DFT results

When calcite-type InBO₃ is calculated with r2SCANh, the computed band gap is 4.57 eV. Experiment gives it a band gap of 5.3 eV (calcite type, powder).

We ran r2SCAN+rVV10 on RbCdCl3 (space group P4/mmm) and found that its energy above competing phases is 52 meV/atom.

When NiFe₂F₆ (space group Cmmm, #65) is calculated with r2SCAN+U, the volume is 11.9 Å³ per atom.

When gamma-Na₂BeF₄ is calculated with r2SCAN+rVV10, the formation energy is -3.29 eV per atom.

We ran HSE06 hybrid DFT on SrAlTaO₅ (space group Cmme, #67) and found that its net magnetic moment is 0.00 μB per atom.

When LiNd2BiO6 (space group P21/c) is calculated with r2SCAN meta-GGA, the volume is 13.3 Å³ per atom.

When cubic BAs (space group F4̄3m, #216) is calculated with r2SCAN meta-GGA, the shear modulus is 137 GPa and the Young's modulus is 310 GPa. Measurements on it find a shear modulus of 128 GPa (zincblende, single crystal, averaged) and a Young's modulus of 388 GPa (cubic, single crystal).

We ran HSE06 hybrid DFT on ThZrO₄ (space group P2/c, #13) and found that its computed least direct gap is 6.15 eV, its density is 7.94 g/cm³ and its energy above competing phases is 37 meV/atom.

When Co5(PO4)3 (space group P1) is calculated with r2SCAN meta-GGA, the net magnetic moment is 0.40 μB per atom.

When CsAlBr₄ (space group I4₁/a, #88) is calculated with r2SCAN+rVV10, the volume is 37.8 Å³ per atom. Experimentally, CsAlBr4 (Pnma) has a volume of 38.05 Å³/atom (293 K, diffraction).

We ran r2SCAN meta-GGA on GdTa₂Ge (space group Cmcm, #63) and found that its net magnetic moment is 1.93 μB per atom.

We ran r2SCAN meta-GGA on LaF₃ (space group P6₃/mmc, #194) and found that its density is 5.92 g/cm³ and its cohesive energy is 6.13 eV/atom. Experimentally, LaF3 (P-3c1) has a density of 5.94 g/cm³ (given as specific gravity) and a cohesive energy of 6.13 eV per atom (heats of formation).

When MoNiAs₂ (space group P6₃/mmc, #194) is calculated with r2SCAN meta-GGA, the density is 8.34 g/cm³, the energy above competing phases is -15 meV/atom, the cohesive energy is 4.32 eV/atom and the states at Fermi level is 0.32 per eV per atom.

When Cs₂Mn₂O₃N (space group R3, #146) is calculated with r2SCAN+rVV10, the largest atomic moment is 3.32 μB, the magnetisation is 0.00 T and the lead of parallel spins over the best other order is -71 meV per magnetic atom.

We ran HSEsol on Rb₃W₂Cl₉ (space group P6₃/mmc, #194) and found that its formation energy is -1.46 eV per atom. As measured, Rb3W2Cl9 (phase not stated) has a formation enthalpy of -2477 kJ/mol (298 K, combustion and solution calorimetry).

When Li₄Mn₂N₂S (space group I4/mmm, #139) is calculated with r2SCAN+rVV10, the formation energy is -0.83 eV per atom.